Calculated properties

crystal & space group & functional & Debye temperature from elastic constants [K] & lab value \\
\hline
MoP & I41md & DFT-PBEsol & 553.4 & MoP (hexagonal WC-type, P-6m2): Debye temperature 573 K (single crystal, calorimetric, specific heat) \\
HfZr2N3 & P-3m1, no. 164 & PET-OMat-S (machine-learned potential) & 561.9 & - \\